Calculated properties

cubic IrGaSi [F-43m] by DFT-PBE => net magnetic moment 0.00 μB per atom
MgPt2Ga [P4/mmm] by DFT-r2SCAN => net magnetic moment 0.00 μB per atom
cubic LiMgPt [F-43m] by DFT-r2SCAN => share of sunlight that a flat surface absorbs 39 %, plasmonic quality −ε1/ε2 at 633 nm 0.10, reflectance at 633 nm 52 %, transmittance of daylight through a film 10 nm thick 26 %, contrast of the reflectance between polarisations at 633 nm 0 points, ratio of the second-greatest to the greatest of the three principal plasma energies 1
tetragonal Li₂BeH₄ [I-4] by r2SCAN+rVV10 => volume 9.2 Å³ per atom [observed: Li2BeH4 (P21/c): volume 8.76 Å³/atom (293 K, diffraction)]
cubic Ba₄Ge [Pm-3m] by DFT-r2SCAN => least plasma energy over polarisations 1.29 eV, share of sunlight that a flat surface absorbs 51 %, plasmonic quality −ε1/ε2 at 555 nm 0.42, reflectance at 555 nm 48 %, transmittance of daylight through a film 10 nm thick 48 %, contrast of the reflectance between polarisations at 555 nm 0 points
tetragonal TiGa₂Ge [I4/mmm] by DFT-r2SCAN => net magnetic moment 0.00 μB per atom
tetragonal Li₄MnOF₄ [P4/nmm] by r2SCAN+U => largest atomic moment 4.11 μB, magnetisation 0.00 T, lead of parallel spins over the best other order -80 meV per magnetic atom
triclinic KBa₄Nb₃S₁₂ [P-1] by r2SCAN+rVV10 => density 3.64 g/cm³, cohesive energy 5.06 eV/atom
hexagonal PdBe₄Zn [P6₃mc] by DFT-r2SCAN => formation energy -0.30 eV per atom
trigonal Fe₃Rh₂Ge [P-3m1] by r2SCAN+rVV10 => volume 12.9 Å³ per atom
orthorhombic BiMoSbO₆ [Pca2₁] by DFT-r2SCAN => static dielectric constant 28.0
monoclinic AsTeI [P2₁/m] by r2SCAN with spin-orbit coupling => spin splitting at the valence edge in r2SCAN 0.000 meV, Rashba coefficient of the valence edge in r2SCAN 0.00 eV Å, spin splitting at the conduction edge in r2SCAN 0.000 meV, Rashba coefficient of the conduction edge in r2SCAN 0.00 eV Å, valley splitting of the valence edge in r2SCAN 0.000 meV
trigonal MgAl₂As₂Se₂S₂ [P-3m1], temperature: 300 by r2SCAN+rVV10 => lattice thermal conductivity along c at 300 K by the Boltzmann equation in r2SCAN 0.82 W/(m K)
monoclinic RbIn₃Ga₂Te₈ [C2/m] by r2SCAN+rVV10 => net magnetic moment 0.00 μB per atom
RbNa5B6O12 [C2] by DFT-r2SCAN => volume 11.8 Å³ per atom
monoclinic In₂Se₃ [C2/m] by DFT-r2SCAN => volume 28.8 Å³ per atom [observed: In2Se3 (R-3m): volume 27.85 Å³/atom (diffraction)]